| Compound | Space group | System | experiment | Functional | Remark | Theoretical Eg [eV] |
|---|---|---|---|---|---|---|
| rhombohedral Al3 As4 Ga2 N1 | R3m | - | - | HISS | - | 0.50 |
| monoclinic Ag5 As1 Ba2 S1 Se5 | Cm | - | - | DD-RSH-CAM+SOC | - | 1.16 |
| hexagonal As1 B1 Ga1 N1 | P-6m2 | under biaxial strain of -0.5% in the (0001) plane | - | GW (G0W0@r2SCAN) | - | 0.39 |
| tetragonal Al2 In1 N4 Sc1 | P-4m2 | - | - | HSE06 | - | 3.12 |
| tetragonal Cd2 Mg1 S2 Se1 | I-4m2 | - | - | r²SCAN | - | 1.87 |
| hexagonal Mo1 P1 | P-6m2 | - | band gap = 0 eV (a metal, no gap) | mTASK | - | 0.00 |
| MgCd5Se6 | R3 | - | - | OFR2 | - | 1.13 |
| cubic inverse perovskite Sr3GeO | - | - | - | r²SCAN | doubtful: the gap is so narrow that the bands may be crossed or inverted | 0.11 |
| VCo3Ga2 | P4/mmm | - | - | HSE06 | - | 0.00 |
| orthorhombic Al2 Ga1 N3 | Immm | (010) biaxial strain, ε∥ = +1.5%, ε⊥ = 0 | Al2 Ga1 N3 (alloy, P63mc): band gap = 4.87 eV (film, optical transmittance and reflectance) | r²SCAN | - | 3.20 |
| Mg2Cd4S3Se3 | P3m1 | +1% biaxial strain in the (0001) plane | - | HSE06 | - | 2.07 |
| HfMo5Ge2 | P-4m2 | - | - | r²SCAN | - | 0.00 |